With r2SCAN, we obtain for Y2Cu2B2CN [P4mm] a volume of 12.2 Å³ per atom.

With r2SCAN, we obtain for Mg5Rh2 [Ibam, no. 72] a volume of 17.7 Å³ per atom. Experiment gives Mg5Rh2 (P63/mmc) a volume of 18.09 Å³/atom (diffraction).